Formula; Symmetry; Case; Method; Result; measured
titanite-type CaSi2O5; C2/c; -; DFT-PBEsol; "lowest optical phonon at the zone centre (negative if imaginary) 110.6 cm⁻¹; mean electronic relative permittivity 3.324; long-wavelength refractive index (mean over directions) 1.823"; -
AlGa3P2Sb2; C2; -; DFT-PBEsol; volume 24.0 Å³ per atom; -
K3RbLi2Bi2; Pm; -; DFT-PBEsol; mean electron effective mass 0.09 electron masses; -
CoNi8; I4/mmm; -; WC; net magnetic moment 0.75 μB per atom; -
Ca3MgN; Pm-3m; -; DFT-HSE06; formation energy -0.40 eV per atom; -
LiAuCl2; I-42d; -; DFT-r2SCAN; mean electron effective mass 0.43 electron masses; -
Al2Sn4O11; P-1; -; r2SCAN+D3(BJ); bulk modulus 157 GPa; -
Ca4Bi6O13; Amm2; at 5 GPa; DD-r2SCANH; calculated band gap 3.51 eV; Ca4Bi6O13 (Amm2) at ambient pressure: band gap 2.82 eV (powder, diffuse reflectance)